Task: estimate the PBE result for wurtzite copper monochloride(11-20) surface (7.6 Å thin film).
Answer: average distance from each atom to its closest neighbor 2.267 angstrom, z_max − z_min of the slab's atomic positions 5.997 angstrom and minimum interatomic distance 2.234 angstrom

Q: What does LDA give for monoclinic Ga8P7Sb (Cm, No. 8) (remark: doubtful: it includes the strain energy of another functional's geometry)?
A: The formation energy is -0.3 eV/atom.

Task: estimate the PBE result for monoclinic In4S5Se(1 0 0) surface (C2, No. 5) (14.6 Å thin film).
Answer: ionisation energy 6.0 eV

Q: What does LDA give for rhombohedral SrCu4As2(10-10) surface (R-3m, No. 166) (6.1 Å thin film)?
A: The work function Φ is 3.8 eV.

Task: estimate the HSE06 result for N(O) (site 1 of 4) in monoclinic hafnium titanate (P21/m, No. 11) (1-in-16 replacement).
Answer: computed energy separation between the highest filled and lowest empty states 2.413 eV, M_tot per cell 1 μB and largest single-site spin moment (m_max) 0.631 μB

Q: What does PET-OMAD-S (machine-learned potential) give for cubic boron nitride(1 1 0) surface (F-43m, No. 216) (3.8 Å thin film)?
A: The surface energy σ is 3.2 J/m².

Q: What does MACE-MPA-0 (machine-learned potential) give for orthorhombic zirconium titanate (Pmc21, No. 26) (remark: doubtful)?
A: The formation energy is -3.3 eV/atom.
Measurements on ZrTiO4 (Pbcn) find a formation enthalpy of -3.4964 eV/atom (298 K).

Q: What does PBEsol give for Ag(Ti) (6-fold site) in monoclinic ZrTiCu2 (Cm, No. 8) (25% Ag doping)?
A: The lattice constant a is 6.188 angstrom, the b-axis lattice constant is 8.277 angstrom, the c lattice constant is 4.912 angstrom, the average distance from the dopant site to its 6 nearest neighbors is 2.709 angstrom and the volumetric strain based on volume per atom is -0.003 %.

Q: What does LDA give for a sheet of α-GeSe (Pnma) (3 layers)?
A: The electron affinity χ is 3.9 eV.
As measured, GeSe (Pnma) has an electron affinity of 4.27 eV (ionisation energy less the band gap).

Q: What does r2SCAN give for hexagonal TaNbC2(11-20) surface (P-6m2, No. 187) (4.5 Å thin film) (remark: doubtful: it includes the strain energy of another functional's geometry)?
A: The surface energy σ is 2.7 J/m².

Task: estimate the PBE result for V(Nb)⁰ in hexagonal TaNbN2 (P-6m2, No. 187) (36-atom simulation cell).
Answer: DOS within ~0.4 eV of EF 0.221 states/eV per atom

Task: estimate the PBEsol result for Sb(Ge) (site 1 of 6) in trigonal Sn5SiGe6 (P3m1, No. 156) (16.7% Sb doping).
Answer: computed energy separation between the highest filled and lowest empty states 0.000 eV

Q: What does r2SCAN give for a (110) film of FeCo (about 10 Å thick, with Ti for the outermost Co) (remark: doubtful)?
A: The DOS within ~0.2 eV of EF is 0.617 states/eV per atom, the spin polarization ratio near the Fermi energy is -26.46 % and the largest single-site spin moment (m_max) is 2.953 μB.

Task: estimate the PBEsol result for monoclinic Cd3Zn2S5(0 1 0) surface (Cm, No. 8) (6.0 Å thin film).
Answer: ionisation energy 6.0 eV

Task: estimate the PBEsol result for Cs(K) (20-fold site) in trigonal K3NaS2O8 (P-3m1, No. 164) (1-in-9 replacement).
Answer: ΔE_sub 0.4 eV

Q: What does PBE0@PBE give for the (0 0 1) facet of moganite (silicon(IV) oxide) (C2/c, No. 15) (13.7 Å thin film)?
A: The computed band-gap energy is 4.8 eV.
In experiments on bulk SiO2 (quartz, P3121), the band gap is 9.0 eV (approximate).

Task: estimate the PBE result for cubic indium mononitride (F-43m, No. 216).
Answer: G_VRH 51.70 GPa, VRH Young's modulus 135.8 GPa, second-order elastic constant C11 159.3 GPa, second-order elastic constant C12 102.6 GPa, second-order elastic constant C44 77.24 GPa and ν_VRH 0.314

Q: What does PBE+D3(BJ) give for beta-GaAlO3(1 0 0) surface (17.7 Å thin film)?
A: The electron affinity χ is 3.8 eV.

Task: estimate the r2SCAN result for orthorhombic MoCo2B4 (Immm, No. 71).
Answer: DOS within ~0.2 eV of EF 0.262 states/eV per atom

Task: estimate the RPBE result for tetragonal SrCo2As2(1 0 1) surface (I4/mmm, No. 139) (11.3 Å thin film).
Answer: magnetic moment 0.0 μ_B/atom

Task: estimate the PBE+D3 result for tetragonal Ga2AlPAs2(1 0 0) surface (I-4m2, No. 119) (4.0 Å thin film).
Answer: electron affinity χ 3.7 eV

Q: What does PBEsol give for Si3GeO8 (P-4m2)?
A: The volumetric mass density is 2.191 g/cm^3, the average distance from each atom to its closest neighbor is 1.619 angstrom, the lattice constant a is 5.337 angstrom, the c lattice constant is 7.582 angstrom, the average bond length from Si to its 4 closest atoms is 1.612 angstrom and the average bond length from Ge to its 4 closest atoms is 1.711 angstrom.

Task: estimate the HSE06 result for an isolated sheet of SnPtS4.
Answer: ionisation energy 6.7 eV

Q: What does PBEsol give for As(S) (next to 2 Mo and 1 Nb) in a sheet of NbMoS4 (12.5% As doping) (remark: doubtful)?
A: The work function Φ is 5.9 eV.